{"compound": "Y6Co2In", "space_group": "Immm", "method": "DFT (PBE)", "lattice parameter along the a axis [Å]": 9.470, "unit cell dimension b [Å]": 9.652, "unit-cell edge length c [Å]": 10.03}
{"compound": "Cs3MnCo2F9", "space_group": "P63/mmc", "method": "PBE+U", "lattice parameter along the a axis [Å]": 6.237, "unit-cell edge length c [Å]": 15.03}
{"compound": "CsTlCoO2", "space_group": "Cccm", "method": "PBE+U", "lattice parameter along the a axis [Å]": 10.25, "unit cell dimension b [Å]": 11.74, "unit-cell edge length c [Å]": 6.734}
{"compound": "Cr4GaAlC2", "space_group": "P-6m2", "system": "+1% biaxial strain in the (0001) plane", "method": "DFT (PBE)", "lattice parameter along the a axis [Å]": 2.881, "unit-cell edge length c [Å]": 12.53, "ρ [g/cm3]": 6.059, "average nearest-neighbor distance [Å]": 2.142, "min. Al–1NN distance [Å]": 2.675, "maximum distance from Al to its first-shell neighbors [Å]": 2.881}
{"compound": "Ba2Ni5Ge4", "space_group": "C2/m", "system": "biaxial ε_∥ = -0.8%, (010) plane", "expt.": "Ba2Ni5Ge4 (C2/m): a = 12.523, b = 4.056, c = 9.503 Å (on the paper's own axes)", "method": "r2SCAN meta-GGA", "lattice parameter along the a axis [Å]": 12.37, "unit cell dimension b [Å]": 4.046, "unit-cell edge length c [Å]": 9.463, "ρ [g/cm3]": 6.854, "average nearest-neighbor distance [Å]": 2.491, "min. Ba–1NN distance [Å]": 3.359}
{"compound": "Sn5CdO6", "space_group": "P4mm", "system": "at 4 gigapascals", "method": "r2SCAN+D3(BJ)", "lattice parameter along the a axis [Å]": 3.752, "unit-cell edge length c [Å]": 13.32, "ρ [g/cm3]": 7.101, "average nearest-neighbor distance [Å]": 2.179, "average Cd-site bond length (4 nearest neighbors) [Å]": 2.211}
{"compound": "Ba2TiPbO6", "space_group": "P4/mmm", "method": "DFT (PBE)", "lattice parameter along the a axis [Å]": 4.195, "unit-cell edge length c [Å]": 8.344, "ρ [g/cm3]": 7.077, "average nearest-neighbor distance [Å]": 2.204, "min. Pb–1NN distance [Å]": 2.097, "maximum distance from Pb to its first-shell neighbors [Å]": 2.240}
{"compound": "CaCdZnSb2", "space_group": "P3m1", "system": "biaxial ε_∥ = -2%, (0001) plane", "method": "DFT (PBEsol)", "lattice parameter along the a axis [Å]": 4.432, "unit-cell edge length c [Å]": 7.554, "ρ [g/cm3]": 5.963, "average nearest-neighbor distance [Å]": 2.817, "min. Ca–1NN distance [Å]": 3.136, "maximum distance from Ca to its first-shell neighbors [Å]": 3.179}
{"compound": "Si2C3", "space_group": "Imma", "system": "at 3 gigapascals", "method": "DFT (PBEsol)", "lattice parameter along the a axis [Å]": 2.570, "unit cell dimension b [Å]": 2.926, "unit-cell edge length c [Å]": 24.34, "ρ [g/cm3]": 3.345, "average nearest-neighbor distance [Å]": 1.679, "min. C–1NN distance [Å]": 1.529}
{"compound": "Ga2AlAs3", "space_group": "Imm2", "system": "biaxial ε_∥ = +3%, (001) plane", "method": "DFT (PBEsol)", "lattice parameter along the a axis [Å]": 4.149, "unit cell dimension b [Å]": 12.43, "unit-cell edge length c [Å]": 5.511, "ρ [g/cm3]": 4.571, "average nearest-neighbor distance [Å]": 2.485, "min. Al–1NN distance [Å]": 2.482}
{"compound": "La2Mn3Ir3Ge4", "space_group": "P2/m", "system": "biaxial ε_∥ = -0.75%, (001) plane", "method": "DFT (PBEsol)", "lattice parameter along the a axis [Å]": 5.423, "unit cell dimension b [Å]": 7.616, "unit-cell edge length c [Å]": 5.510, "ρ [g/cm3]": 10.88, "average nearest-neighbor distance [Å]": 2.577, "min. Ge–1NN distance [Å]": 2.426}
{"compound": "Y2InGaSe6", "space_group": "P-6m2", "method": "DFT (PBEsol)", "lattice parameter along the a axis [Å]": 4.409, "unit-cell edge length c [Å]": 15.97, "ρ [g/cm3]": 5.163, "average nearest-neighbor distance [Å]": 2.649, "min. Ga–1NN distance [Å]": 2.536, "maximum distance from Ga to its first-shell neighbors [Å]": 2.546}